tetragonal Ag1 Cr2 O8 Sc1 in I-4m2 / r2SCAN / highest phonon frequency 989 cm-1 / highest longitudinal phonon frequency at gamma 967 cm-1 / mean phonon frequency 379 cm-1 / Debye temperature of the mean phonon frequency 726 K / widest phonon gap 357 cm-1 / zero point energy 70.4 meV/atom
tetragonal Cl1 N1 Th1 in P4/nmm / r2SCAN / highest phonon frequency 674 cm-1 / highest longitudinal phonon frequency at gamma 633 cm-1 / mean phonon frequency 253 cm-1 / Debye temperature of the mean phonon frequency 485 K / widest phonon gap 118 cm-1 / zero point energy 47.0 meV/atom
tetragonal Cu2 Fe1 S4 Sn1 in I-42m / r2SCAN / rms displacement at 298 K (Cu, c) 0.127 Å / rms displacement at 298 K (Cu, perpendicular to c) 0.123 Å / rms displacement at 298 K (Fe, c) 0.105 Å / rms displacement at 298 K (Fe, perpendicular to c) 0.099 Å / rms displacement at 298 K (Sn, c) 0.097 Å / rms displacement at 298 K (Sn, perpendicular to c) 0.094 Å
post-perovskite NaZnF3 / r2SCAN / rms displacement at 298 K (F, a) 0.101 Å / rms displacement at 298 K (F, b) 0.105 Å / rms displacement at 298 K (F, c) 0.107 Å
GeS in Imm2 / r2SCAN and r2SCAN+rVV10 / static dielectric constant 12.5; vs lab value: GeS (Pnma): static permittivity = 25.1 (along c)
orthorhombic Cl1 In1 O1 in Pmmn / r2SCAN+rVV10 / rms displacement along one axis at 298 K (In) 0.088 Å / rms displacement along one axis at 298 K (O) 0.093 Å / rms displacement along one axis at 298 K (Cl) 0.139 Å
hexagonal Na6 S4 Zn1 in P63mc / r2SCAN (remark: signs depend on the cell's orientation) / piezoelectric strain coefficient (d15) 6.6 pC/N / piezoelectric strain coefficient (d31) 4.5 pC/N / piezoelectric strain coefficient (d33) -11.7 pC/N
orthorhombic Ru1 Si2 in Cmce, at a temperature of 300 K / r2SCAN / lattice thermal conductivity 20 W/(m K) / isotopically pure lattice thermal conductivity 21 W/(m K) / lattice thermal conductivity in 100 nm grains 11 W/(m K) / lattice thermal diffusivity 8.0 mm²/s / isochoric heat capacity 2.48 MJ/(m³ K) / heat capacity weighted anharmonic linewidth percent of frequency 0.38
rhombohedral Ge1 In1 Se1 in R-3m, at a temperature of 600 K / r2SCAN+rVV10 / lattice thermal conductivity 5.0 W/(m K) / isotopically pure lattice thermal conductivity 5.1 W/(m K) / lattice thermal conductivity in 100 nm grains 3.3 W/(m K) / lattice thermal diffusivity 3.4 mm²/s / isochoric heat capacity 1.50 MJ/(m³ K) / heat capacity weighted anharmonic linewidth percent of frequency 1.5
orthorhombic Cu1 La2 S5 Ti1 in Cmc21, at a temperature of 600 K / r2SCAN / lattice thermal conductivity (a) 2.0 W/(m K) / lattice thermal conductivity (b) 1.1 W/(m K) / lattice thermal conductivity (c) 1.3 W/(m K)
orthorhombic As1 F7 Zn1 in Imma / r2SCAN / calculated least direct gap 4.58 eV
orthorhombic Co1 O4 Zn3 in Pmn21, at a temperature of 300 K / r2SCAN+U / frequency below which heat is carried (50%) 72 cm-1 / frequency below which heat is carried (90%) 156 cm-1
BiMn3(BO3)4 in C2, at 600 K / r2SCAN+U / median speed (heat carriers along the best direction) 2.1 km/s / median lifetime (heat carriers along the best direction) 1.6 ps
cubic Rh1 Sb1 Se1 in P213 / HSE06 / electronic permittivity 17.5 / refractive index 4.19 / birefringence 0.000 / reflectance below the gap 0.378 / electronic polarisability 12.2 Å³ per formula unit
M-type GdTaO4 in C2/c / r2SCAN / vibrational free energy (50 K) 66 meV/atom / vibrational free energy (100 K) 64 meV/atom / vibrational free energy (200 K) 54 meV/atom / vibrational free energy (298 K) 36 meV/atom / vibrational free energy (600 K) -54 meV/atom / vibrational free energy (1000 K) -228 meV/atom
monoclinic Gd1 La15 O24 in C2, at a temperature of 300 K / r2SCAN / lattice thermal conductivity (a) 5.7 W/(m K) / lattice thermal conductivity (b) 6.2 W/(m K) / lattice thermal conductivity (c) 6.0 W/(m K)
trigonal Ge1 I1 O6 Rb1 in P312 / r2SCAN / mean phonon frequency (Rb) 81 cm-1 / mean phonon frequency (Ge) 276 cm-1 / mean phonon frequency (I) 274 cm-1 / mean phonon frequency (O) 482 cm-1
monoclinic H2 K1 P1 S2 in C2/c / r2SCAN / mean phonon frequency (K) 108 cm-1 / mean phonon frequency (P) 358 cm-1 / mean phonon frequency (H) 1321 cm-1 / mean phonon frequency (S) 199 cm-1
tetragonal Ag2 Fe2 O5 Se2 Sr3 in I4/mmm / r2SCAN and PBEsol+U / static dielectric constant 28.3
monoclinic Cd1 Cu2 Ge1 S2 Te2 in C2, hole-type charge carriers / HSE06 + SOC / Seebeck coefficient at 600 K (doping 1e+18 per cm³) 560 μV/K / Seebeck coefficient at 600 K (doping 1e+19 per cm³) 367 μV/K / Seebeck coefficient at 600 K (doping 1e+20 per cm³) 206 μV/K / Seebeck coefficient at 600 K (doping 1e+21 per cm³) 103 μV/K
Ba2MgBiSb in Cmc21 / r2SCAN+rVV10 (remark: without LO-TO splitting) / highest zone-center phonon frequency 224 cm-1
trigonal Br6 Ca2 Ge1 in P-31m, at a temperature of 300 K / r2SCAN+rVV10 / frequency below which heat is carried (50%) 33 cm-1 / frequency below which heat is carried (90%) 76 cm-1
monoclinic Li2 O3 Pb1 in C2/c / r2SCAN / mean phonon frequency (Li) 288 cm-1 / mean phonon frequency (Pb) 139 cm-1 / mean phonon frequency (O) 353 cm-1
triclinic B2 Mg2 O5 in P-1, free carriers (electrons) / HSE06 + SOC / Seebeck coefficient at 900 K (doping 1e+18 per cm³) -544 μV/K / Seebeck coefficient at 900 K (doping 1e+19 per cm³) -347 μV/K / Seebeck coefficient at 900 K (doping 1e+20 per cm³) -164 μV/K